DFT results

- MoCr3B4 [Imm2]: r2SCAN meta-GGA maximum sphere-projected spin moment 1.18 Bohr magnetons
- BaCo3(P2O7)2 [P21/c]: r2SCAN+U maximum sphere-projected spin moment 2.64 Bohr magnetons, splitting between spin-up and spin-down bands averaged over the top 1 eV of filled states 0.016 eV, average spin splitting in the lowest 1 eV of unoccupied states 0.003 eV, energy of the most stable non-altermagnetic spin configuration with respect to the most stable altermagnetic one 0.8 meV per magnetic atom
- LiBa3OsO6 [R-3c]: r2SCAN meta-GGA maximum sphere-projected spin moment 1.35 Bohr magnetons, splitting between spin-up and spin-down bands averaged over the top 1 eV of filled states 0.004 eV, average spin splitting in the lowest 1 eV of unoccupied states 0.006 eV, energy of the most stable non-altermagnetic spin configuration with respect to the most stable altermagnetic one 6.0 meV per magnetic atom
- InCrO3 [Pnma, orthorhombic]: r2SCAN+U maximum sphere-projected spin moment 2.41 Bohr magnetons, splitting between spin-up and spin-down bands averaged over the top 1 eV of filled states 0.017 eV, average spin splitting in the lowest 1 eV of unoccupied states 0.015 eV, energy of the most stable non-altermagnetic spin configuration with respect to the most stable altermagnetic one 3.1 meV per magnetic atom; vs lab value: ordered moment 2.5 μB (for Cr, at 1.5 K, by neutron diffraction, on a polycrystal)